Task: estimate the PET-OMat-S (machine-learned potential) result for CoUP2 (P4/nmm, no. 129) (uniaxial [001] strain of +3%).
Answer: cell volume per atom 16 A^3/atom

Q: What does DFT (r2SCAN) give for Ga2PdPtV2 (P-6m2, no. 187) (remark: not the ground state; doubtful)?
A: The cell volume per atom is 14 A^3/atom.

Q: What does MACE-MPA-0 (machine-learned potential) give for TlSe-type GaInSe2 (initial symmetry P4/ncc)?
A: The cell volume per atom is 28 A^3/atom.

Q: What does HSE06+D3 give for C8H20AuF6N4P (C2/m, no. 12)?
A: The cell volume per atom is 9 A^3/atom.
In the lab, C8H20AuF6N4P (C2/m) shows a volume of 9.40 Å³/atom (90 K, diffraction).

Task: estimate the DFT-LDA result for NaC (Immm).
Answer: cell volume per atom 16 A^3/atom
In experiments on it, the volume is 18.05 Å³/atom (diffraction).

Q: What does rVV10 give for C8H7ClO2Ru (P-1, no. 2) (at 2 GPa)?
A: The cell volume per atom is 10 A^3/atom.

Task: estimate the PET-OMat-S (machine-learned potential) result for NbW2ZrC4 (C2/m, no. 12).
Answer: cell volume per atom 11 A^3/atom

Task: estimate the DFT (PBEsol) result for FeB-type ZrGe (at 4 GPa).
Answer: cell volume per atom 18 A^3/atom